Computed values

Q: What does LDA give for trigonal SnSSe (#156) (fixed GeSSe cell)?
A: The shear modulus (Hill average) is 35.78 GPa, the Young's modulus (Hill average) is 93.48 GPa, the elastic constant C11 is 207.2 GPa, the elastic constant C12 is 72.24 GPa, the elastic constant C13 is 40.03 GPa and the elastic constant C33 is 85.93 GPa.

Task: estimate the PBEsol result for Cr3Ga (Pm-3n).
Answer: density of states within about 0.2 eV of the Fermi level 0.658 states/eV per atom

Q: What does PBE give for rhombohedral ordered In₁.₅Al₀.₅O₃ (#146) (remark: doubtful)?
A: The hole mass (harmonic mean over directions) is 2.540 m_e.

Q: What does HSE06@PBE give for orthorhombic ordered Hf₀.₂₅Zr₀.₇₅O₂ (#38) (+0.75% (001) biaxial strain)?
A: The computed band gap is 6.01 eV.

Task: estimate the PBEsol result for monoclinic YLaNa₂O₄ (#12) (-3% strain applied along the [100] axis).
Answer: hole mass (harmonic mean over directions) 1.422 m_e, energy relative to the unstrained cell 3.777 meV/atom and uniaxial stress, positive in tension -2.712 GPa

Q: What does PBE give for tetragonal In₃P₂Sb (#119)?
A: The volume is 29.5 Å³ per atom.

Task: estimate the PBEsol result for orthorhombic Ni₂Co₃Ru (#47).
Answer: magnetic moment 1.01 μB per atom

Task: estimate the r2SCAN+rVV10 result for hexagonal VTa₂C₃ (#174) (fixed Ta₂VN₃ cell).
Answer: density of states within about 0.2 eV of the Fermi level 0.526 states/eV per atom

Q: What does LDA give for Cs2LiLaI6 (Fm-3m)?
A: The formation energy is -1.81 eV per atom.

Task: estimate the revPBE result for tetragonal Al₂CuAg₂ (#139).
Answer: density of states within about 0.2 eV of the Fermi level 0.191 states/eV per atom

Q: What does PET-MAD-S 1.6 (machine-learned potential) give for monoclinic ordered Hf₀.₅Ti₀.₅Te₂ (#7)?
A: The bulk modulus is 63 GPa.

Q: What does MACE-MPA-0 (machine-learned potential) give for Hf2Zr2C3N (R3m) (+1.5% uniaxial strain along [0001])?
A: The volume is 12.7 Å³ per atom.

Task: estimate the PBEsol result for NiMo (P4/mmm).
Answer: density of states within about 0.2 eV of the Fermi level 1.041 states/eV per atom and mean Fermi velocity 4.094 10⁵ m/s

Task: estimate the PBEsol result for a nanosheet of SnS (remark: doubtful).
Answer: ionization energy 6.67 eV

Task: estimate the PBE result for trigonal ordered Hg₀.₂₅Zn₀.₇₅S (#156).
Answer: shear modulus (Hill average) 26.31 GPa, Young's modulus (Hill average) 69.26 GPa, elastic constant C11 95.53 GPa, elastic constant C12 46.16 GPa and elastic constant C13 39.47 GPa

Q: What does PET-OMat-S (machine-learned potential) give for SiC (P63mc) (-1% biaxial strain in the (0001) plane)?
A: The volume is 10.3 Å³ per atom.
In experiments on unstrained SiC (R3m), the volume is 10.33 Å³/atom (diffraction).

Q: What does LAK give for PbGeSi2N4O2 (P1)?
A: The computed band gap is 2.03 eV.

Q: What does non-SCC DFTB (tight binding) give for hexagonal SiO₂ (#180) (+0.5% strain applied along the [0001] axis)?
A: The volume is 13.0 Å³ per atom.
Experimentally, unstrained SiO2 (P6222) has a volume of 13.23 Å³/atom (diffraction).

Q: What does MACE-MPA-0 (machine-learned potential) give for tetragonal AgLiClBr (#123) (-2.4% (100) biaxial strain) (remark: without LO-TO splitting)?
A: The highest zone-center phonon is 162 cm⁻¹.

Q: What does revTPSS give for orthorhombic Hf₂LuCsO₆ (#38) (P = 1.5 GPa)?
A: The volume is 13.8 Å³ per atom.

Q: What does PBE+D3(BJ) give for monoclinic MoWS₂Se₂ (#8) (+1% (100) biaxial strain)?
A: The lattice constant a is 25.40 Å, the lattice constant b is 3.245 Å, the lattice constant c is 5.617 Å, the density is 7.371 g/cm³, the mean distance to the nearest neighbour is 2.452 Å and the shortest distance from Mo to its first shell of neighbours is 2.411 Å.

Task: estimate the LDA result for cubic CoN (#216).
Answer: computed band gap 0.00 eV

Q: What does LDA give for tetragonal MnNaAs (#129) (ε_biax = +2.4% in the (110) plane, all other strains zero)?
A: The computed band gap is 0.29 eV.

Q: What does PBEsol give for orthorhombic ordered Sn₀.₅Ge₀.₅O₂ (#31)?
A: The electron effective mass is 0.19 electron masses.